DFT results

Cu2SiS3 in Cmc21, B substituting for Si, 1 in 6 by HSE06+SOC (remark: doubtful: the k-mesh, or the interpolation on it, may be too coarse) => computed widest gap near the Fermi level 1.990 eV; vs experiment: undoped Cu2SiS3 (Cc): band gap 2.56 eV (powder)